First-principles data

When YCrO4 (I41/amd) is calculated with r²SCAN0, the volume is 12.9 A^3/atom. Measurements on it find a volume of 13.17 Å³/atom (diffraction). When D022 VAl3 (I4/mmm) is calculated with rev-vdW-DF2, the volume is 14.6 A^3/atom.